First-principles data

Q: What does PBEsol give for chalcopyrite magnesium silicon arsenide (I-42d) ((110) plane strained biaxially by -1%)?
A: The energy relative to the unstrained cell is 1.396 meV/atom and the mean in-plane stress, positive in tension is -0.923 GPa.

Q: What does PBEsol give for SrCa3Pt6Zn2 (R3m)?
A: The longitudinal speed of sound in a polycrystal is 4.121 km/s, the transverse speed of sound in a polycrystal is 2.160 km/s and the elastic Debye temperature is 272.8 K.

Task: estimate the PBEsol result for PdAuSn (I4mm).
Answer: formation energy -0.32 eV per atom

Experimentally, unstrained LaCuO2 (R-3m) has a volume of 18.10 Å³/atom (diffraction).
Q: What does TM give for LaCuO2 (P63/mmc) (-0.5% biaxial strain in the (0001) plane)?
A: The volume is 17.9 Å³ per atom.

Task: estimate the r2SCAN result for wurtz-kesterite Li2ZnGeSe4.
Answer: formation energy -0.91 eV per atom

Q: What does optB88-vdW give for beta-tellurium trioxide (biaxially strained by -4.5% in the (11-20) plane, cell otherwise fixed)?
A: The energy relative to the unstrained cell is 47.60 meV/atom and the mean in-plane stress, positive in tension is -15.26 GPa.

Q: What does PET-OMat-S (machine-learned potential) give for SrCaZnBi2 (Cmc21)?
A: The bulk modulus is 32 GPa.

Task: estimate the r2SCAN result for Ca3GaO (Pm-3m).
Answer: volume 21.8 Å³ per atom